First-principles data

Compound & Symmetry & Case & Functional & Remark & Result & measured \\
\hline
Rh$_{4}$Cu$_{2}$In$_{2}$BC & I4/mmm & - & DFT-LDA & - & average DOS within approximately ±0.2 eV of the Fermi level 0.345 states/eV per atom & - \\
Mg2LuAu2Ga2 & R-3m & on the lattice of Mg2ScAu2Ga2 & GGA-PBEsol & - & average DOS within approximately ±0.2 eV of the Fermi level 0.319 states/eV per atom & - \\
MnAl & P4/mmm & +3% uniaxial strain along [110], other dimensions held & PBEsol+SOC & - & average DOS within approximately ±0.2 eV of the Fermi level 0.557 states/eV per atom; maximum local spin moment 2.307 μ_B; highest atom-resolved orbital moment m$_{L}$ in absolute value 0.031 μ_B & unstrained MnAl (τ, P4/mmm): ordered moment 1.94 μB (for Mn) \\
Ti3NbAl2N2 & P3m1 & - & DFT-LDA & - & average DOS within approximately ±0.2 eV of the Fermi level 0.469 states/eV per atom & - \\
HfCrN & P4/nmm & - & r2SCAN+rVV10 & - & average DOS within approximately ±0.2 eV of the Fermi level 0.490 states/eV per atom & - \\
γ′-Ni3Al & Pm-3m & +0.8% uniaxial strain along [111] & vdW-DF2 & - & average DOS within approximately ±0.2 eV of the Fermi level 0.960 states/eV per atom; ⟨v$_{F}$⟩ 2.310 10⁵ m/s; electron spin polarization in an energy window around E$_{F}$ -44.72 %; maximum local spin moment 0.244 μ_B; strain energy per atom 0.563 meV atom⁻¹; uniaxial tensile stress (negative in compression) 1.879 GPa & unstrained Ni3Al (cubic Cu3Au type (L1_2), Pm-3m): ordered moment 0.075 μB (for Ni, magnetisation) \\
Ni$_{2}$GeSi & P2$_{1}$/m & under biaxial strain of +2% in the (001) plane, other dimensions fixed & LAK & - & average DOS within approximately ±0.2 eV of the Fermi level 0.263 states/eV per atom & - \\
CoPdSi & P4/nmm & - & AM05 & - & average DOS within approximately ±0.2 eV of the Fermi level 0.729 states/eV per atom & - \\
Ca$_{2}$TaO$_{3}$ & Immm & at p = 12 GPa & HSE & - & average DOS within approximately ±0.2 eV of the Fermi level 0.237 states/eV per atom & - \\
Mg$_{5}$Pd$_{4}$Pt & P4/mmm & sheared by +3.38% between the [100] and [001] axes & GGA-PBEsol & doubtful & average DOS within approximately ±0.2 eV of the Fermi level 0.250 states/eV per atom & - \\
Au$_{2}$CdPbS$_{3}$Te & Cm & - & GGA-PBEsol & doubtful: the cell's symmetry or starting geometry may have kept it from a lower structure & average DOS within approximately ±0.2 eV of the Fermi level 0.485 states/eV per atom; modulus of rigidity (Hill average) 8.58 GPa; polycrystalline Young's modulus (Hill) 24.55 GPa & - \\
Ba$_{2}$Zn$_{2}$GeSn & P-6m2 & uniaxial strain ∥ [0001]: +1.5% & r²SCAN & - & average DOS within approximately ±0.2 eV of the Fermi level 0.239 states/eV per atom; uniaxial tensile stress (negative in compression) 0.815 GPa & - \\
MnCoPtAl & F-43m & (110)-plane biaxial strain: -0.5% & GGA-PBEsol & - & average DOS within approximately ±0.2 eV of the Fermi level 0.237 states/eV per atom; ⟨v$_{F}$⟩ 6.845 10⁵ m/s; electron spin polarization in an energy window around E$_{F}$ 80.46 %; maximum local spin moment 3.353 μ_B; magnetocrystalline anisotropy K per atom (K > 0 for an easy axis) 0.028 meV atom⁻¹; MCA energy density (+ easy axis, − easy plane) 0.353 MJ/m³ & - \\
SnSiTe$_{3}$ & P-31m & (0001)-plane biaxial strain: -0.75% & HSE & - & average DOS within approximately ±0.2 eV of the Fermi level 0.311 states/eV per atom & - \\
WRh$_{2}$Al & P4/mmm & (100)-plane biaxial strain: -1% & DFT-LDA & - & average DOS within approximately ±0.2 eV of the Fermi level 0.288 states/eV per atom; ⟨v$_{F}$⟩ 6.370 10⁵ m/s; strain energy per atom 4.870 meV atom⁻¹; mean biaxial stress (tension positive) -5.765 GPa & - \\
Mo$_{3}$CAs & Cmcm & - & GGA-PBEsol & - & average DOS within approximately ±0.2 eV of the Fermi level 0.718 states/eV per atom & - \\
Ag$_{3}$In$_{5}$ & Cm & - & HSE & doubtful & average DOS within approximately ±0.2 eV of the Fermi level 0.293 states/eV per atom & - \\
h-ZrRuP & P-62m & (11-20)-plane biaxial strain: +1% & LAK & doubtful: the average over energy may be far from the value at the Fermi level itself, and can even change the other way & average DOS within approximately ±0.2 eV of the Fermi level 0.587 states/eV per atom & - \\
WPd$_{3}$Cu$_{2}$ & P4/mmm & under biaxial strain of +2% in the (001) plane, other dimensions fixed & HSE03 & - & average DOS within approximately ±0.2 eV of the Fermi level 0.442 states/eV per atom & - \\
Zr$_{2}$Sn & P4/nmm & at the lattice parameters of Zr$_{2}$Ge & GGA-PBEsol & - & average DOS within approximately ±0.2 eV of the Fermi level 0.568 states/eV per atom; modulus of rigidity (Hill average) 42.36 GPa; polycrystalline Young's modulus (Hill) 117.9 GPa; c$_{11}$ 197.1 GPa; c$_{12}$ 188.0 GPa; c$_{13}$ 133.2 GPa & - \\
Ti$_{2}$Rh & I4/mmm & uniaxial strain ∥ [001]: +1.5% & MS-PBEl & - & average DOS within approximately ±0.2 eV of the Fermi level 0.434 states/eV per atom; ⟨v$_{F}$⟩ 4.306 10⁵ m/s; strain energy per atom 1.673 meV atom⁻¹; uniaxial tensile stress (negative in compression) 2.678 GPa & - \\
In3BN3Sb & P3m1 & - & r2SCAN+rVV10 & - & average DOS within approximately ±0.2 eV of the Fermi level 0.148 states/eV per atom & - \\
LaCo4Si & Cmmm & - & PBEsol+SOC & - & average DOS within approximately ±0.2 eV of the Fermi level 1.598 states/eV per atom; maximum local spin moment 0.884 μ_B; highest atom-resolved orbital moment m$_{L}$ in absolute value 0.060 μ_B & - \\
ZrPt$_{5}$Ag$_{2}$ & I4/mmm & - & LDA (VWN) & - & average DOS within approximately ±0.2 eV of the Fermi level 0.641 states/eV per atom & - \\